First-principles data

1. ZnCuMg (Imma), Cd atom occupying a Mg lattice site (Cd_Mg), 12.5% Cd: DFT (PBEsol) density of states within about 0.4 eV of the Fermi level 0.251 states/eV per atom
2. KRbCl2 (11-20) surface (R-3m), 4.5 Å film: DFT (PBE) electron affinity 1.48 eV
3. ZrSi, (010)-oriented film, about 10 Å thick: DFT (PBE) lattice constant a 5.322 Å, lattice constant b 7.018 Å, mean distance to the nearest neighbour 2.566 Å, height between the outermost atoms 7.714 Å
4. VNbTa2Ti2Si12 (C2): r2SCAN meta-GGA formation energy -0.49 eV per atom
5. Pb2SnSi3Ge6 (P31m): DFT (PBEsol) elastic constant C44 27.85 GPa, Poisson's ratio (Hill average) 0.271, longitudinal speed of sound in a polycrystal 4.170 km/s, transverse speed of sound in a polycrystal 2.337 km/s, elastic Debye temperature 262.8 K
6. AgP2BiSe6 (R-3), ultrathin sheet, 2 layers: r²SCAN+rVV10 theoretical band gap 1.78 eV [measured: bulk AgP2BiSe6 (R-3): band gap 1.4 eV (powder, 295 K, diffuse reflectance)]
7. body-centered cubic Ta (110) surface, 11.6 Å film: BLYP theoretical band gap 0.00 eV [measured: bulk Ta (Im-3m): band gap 0 eV (a metal, no gap)]
8. V2Nb2Ta2C5N (Pm): PET-OMat-S (machine-learned potential) volume 11.3 Å³ per atom
9. delafossite CuAlO2 (R-3m): HSE06 hybrid DFT theoretical widest gap near the Fermi level 3.555 eV, theoretical gap between filled and empty levels 3.555 eV
10. SiO2, (010)-oriented film, about 9 Å thick, with S for the outermost O: HSE06 hybrid DFT ionization potential 6.77 eV
11. HfTiN2 (P4/mmm), (110) surface, 10.9 Å film: DFT (PBEsol) work function 2.49 eV
12. SnHfO4 (010) surface (P21/c), 4.8 Å film: r2SCAN meta-GGA surface energy 1.49 J/m²
13. IrRuSi4 (R-3m): optB88-vdW (remark: doubtful: it includes the strain energy of another functional's geometry) formation energy -0.27 eV per atom
14. SnSiS2Se2 (P1): PBEsol+D3 (remark: doubtful) hole mass (harmonic mean over directions) 0.674 m_e
15. GeSi7 (P-4m2), B atom occupying a Si lattice site (B_Si) (site 4 of 4), under -3% of biaxial strain in the (001) plane, 1 in 28: DFT (PBE) substitution energy 0.42 eV
16. Al6CuPt2 (P-3m1), neutral Cu interstitial (Cu_i), 36-atom cell: r2SCAN meta-GGA (remark: doubtful) density of states within about 0.4 eV of the Fermi level 0.294 states/eV per atom